Simulation summary

YCo2B2 (I4/mmm, no. 139) by LDA -> mean atomic volume 11.1 Å3/atom [lab value: volume = 11.84 Å³/atom (diffraction)]
Ti2AlC MAX phase (P63/mmc), -1.5% biaxial strain in the (0001) plane by SevenNet-l3i5 (machine-learned potential) -> mean atomic volume 13.7 Å3/atom
tetragonal CsO2 (I4/mmm, no. 139), (110) plane strained biaxially by +2% by r²SCAN -> mean atomic volume 23.8 Å3/atom [lab value: unstrained CsO2 (I4/mmm): volume = 24.55 Å³/atom (diffraction)]
ordered Al0.5In0.5Se (I4/mcm, no. 140) by LDA -> mean atomic volume 22.6 Å3/atom
hcp La (P63/mmc, no. 194) by r²SCAN -> mean atomic volume 37.9 Å3/atom [lab value: La (Fm-3m): volume = 37.03 Å³/atom (diffraction)]
ordered Mg0.5Zn0.5O (I-42d, no. 122) by r²SCAN -> mean atomic volume 11.8 Å3/atom
K2MgCl4 (I4/mmm, no. 139) by optB88-vdW -> mean atomic volume 26.8 Å3/atom
LiSnP (P4/nmm, no. 129) by GGA-PBEsol -> mean atomic volume 21.4 Å3/atom
AgIn (P-3m1, no. 164) by GGA-PBE -> mean atomic volume 22.0 Å3/atom
TaV (Pm-3m, no. 221) by GGA-PBEsol -> mean atomic volume 15.4 Å3/atom
ordered Ga0.5Al0.5P (P-4m2, no. 115), (110) plane strained biaxially by +2.4% by optB88-vdW -> mean atomic volume 21.8 Å3/atom
Cu (Fm-3m) by PET-MAD-S 1.6 (machine-learned potential) -> mean atomic volume 11.5 Å3/atom [lab value: volume = 11.50 Å³/atom (diffraction)]
cubic SrF2 (Fm-3m), -3.6% biaxial strain in the (001) plane by PBE+D3(BJ) -> mean atomic volume 15.7 Å3/atom [lab value: unstrained SrF2 (Fm-3m): volume = 15.54 Å³/atom (diffraction)]
Ba3Al2Si2 (Immm, no. 71) by r²SCAN -> mean atomic volume 31.6 Å3/atom [lab value: volume = 29.86 Å³/atom (diffraction)]
Mg4RhAu3 (Im-3m, no. 229) by r²SCAN -> mean atomic volume 16.6 Å3/atom
L12 ScIn3 by GGA-PBE -> mean atomic volume 23.4 Å3/atom [lab value: volume = 22.18 Å³/atom (diffraction)]
PdAg2Sn (Fm-3m) by LDA -> mean atomic volume 16.8 Å3/atom
Na3As-type Li3P, (11-20) plane strained biaxially by +1.5% by GGA-PBEsol -> mean atomic volume 14.7 Å3/atom [lab value: unstrained Li3P (P63/mmc): volume = 14.63 Å³/atom (167 K, diffraction)]
fcc Ca, pressurized to 6 GPa by PET-OMAD-S (machine-learned potential) -> mean atomic volume 31.8 Å3/atom [lab value: Ca (Fm-3m) at ambient pressure: volume = 43.34 Å³/atom (diffraction)]
F2Pb (Fm-3m) by LDA -> mean atomic volume 16.3 Å3/atom [lab value: volume = 18.02 Å³/atom (diffraction)]
HfMoN2 (P-6m2, no. 187) by r²SCAN -> mean atomic volume 10.8 Å3/atom
Ta2Si (I4/mcm, no. 140), pressurized to 16 GPa by GGA-PBEsol -> mean atomic volume 14.9 Å3/atom
CsAu3Te2 (P-3m1, no. 164) by GGA-PBEsol -> mean atomic volume 32.8 Å3/atom
w-BN, pressurized to 9 GPa by PW91 -> mean atomic volume 5.8 Å3/atom [lab value: BN (F-43m) at ambient pressure: volume = 5.91 Å³/atom (diffraction)]